First-principles data

Formula, Symmetry, System, Theory, Result, expt.
calcium titanate, Pm3̄m, cell parameters taken from SrTiO₃, DFT (PBEsol), computed band gap 1.8 eV, "unstrained CaTiO3 (orthorhombic perovskite, Pnma): band gap = 3.5 eV"
TiZrLi₄Si₂O₁₀, P4mm, "(001) biaxial strain, ε_∥ = +2.4%, ε_⊥ = 0", PW91+U, computed band gap 3.6 eV, -
Pb₃SnTeSe₃, Cm, -, DFT (PBEsol), bulk modulus 42 GPa, -
LaCeMg₂, Fm3̄m, +1% isotropic strain within the (001) plane, DFT-LDA, magnetic moment 0.2 μB/atom, -
LiGaTe2, R-3m, on the lattice of InGaTe2, SCAN, density of states within about 0.2 eV of the Fermi level 0.324 states/eV per atom; mean Fermi velocity 3.574 10⁵ m/s, -
tetragonal cesium perrhenate, I4₁/amd, -, r²SCAN+rVV10, computed band gap 4.6 eV, -
Al₄O₄TeSe, Cmmm, -, DFT (PBEsol), formation energy -1.8 eV/atom, -
Sc₂GeSiO₇, Cm, external pressure of 8 GPa, PBE0, computed smallest direct gap 7.615 eV, -